Simulation summary

Crystal; Space group; System; lab value; Functional; Remark; Result
trigonal Al3Cu2; P-3m1; Zr substituting for Al (6-fold site), 1-in-27 replacement; -; DFT (PBEsol); -; mean density of states in a window of roughly ±0.4 eV centred on E_F 0.334 states/eV per atom
Au4In3Sb; I4/mmm; -; -; DFT (PBEsol); doubtful; mean density of states in a window of roughly ±0.4 eV centred on E_F 0.349 states/eV per atom
hexagonal close-packed Ni; -; -; Ni (Fm-3m): ordered moment 0.62 μB (for Ni, neutron scattering); DFT (PBEsol); -; "mean density of states in a window of roughly ±0.4 eV centred on E_F 1.678 states/eV per atom; spin polarization near the Fermi level -66.43 %; maximum local spin moment 0.590 μB"
monoclinic C4Hf5N; C2/m; -; -; r2SCAN meta-GGA; -; mean density of states in a window of roughly ±0.4 eV centred on E_F 0.140 states/eV per atom
rhombohedral AlPdSr2; R3m; neutral Pd vacancy defect, cell size N_atoms = 28; -; HSE06 hybrid DFT; -; mean density of states in a window of roughly ±0.4 eV centred on E_F 0.725 states/eV per atom
tetragonal AgRuSc4; P4/mmm; Os substituting for Ru, 1-in-4 replacement; -; HSE06 hybrid DFT; -; mean density of states in a window of roughly ±0.4 eV centred on E_F 0.578 states/eV per atom
MgRh4In3; I4/mmm; neutral In-on-Mg antisite, 32-atom cell; -; r2SCAN+SOC; -; mean density of states in a window of roughly ±0.4 eV centred on E_F 0.285 states/eV per atom
trigonal Ca3GeIn3Pd2; P31m; neutral In-on-Ca antisite defect, cell size N_atoms = 27; -; DFT-LDA; -; mean density of states in a window of roughly ±0.4 eV centred on E_F 0.396 states/eV per atom
monoclinic Ge2Pd4Si2Zr3; C2/m; As substituting for Si, 1-in-6 replacement; -; r2SCAN meta-GGA; -; mean density of states in a window of roughly ±0.4 eV centred on E_F 0.343 states/eV per atom
tetragonal Al2Nb2Ti; P4/mbm; -; -; r2SCAN+SOC; -; mean density of states in a window of roughly ±0.4 eV centred on E_F 0.725 states/eV per atom
tetragonal Ag2AlZn5; I4/mmm; neutral Ag-on-Al antisite defect, cell size N_atoms = 32; -; r2SCAN+SOC; -; mean density of states in a window of roughly ±0.4 eV centred on E_F 0.258 states/eV per atom
B2 TiRu; Pm-3m; La substituting for Ti, 1 in 16; -; SOGGA; -; mean density of states in a window of roughly ±0.4 eV centred on E_F 0.380 states/eV per atom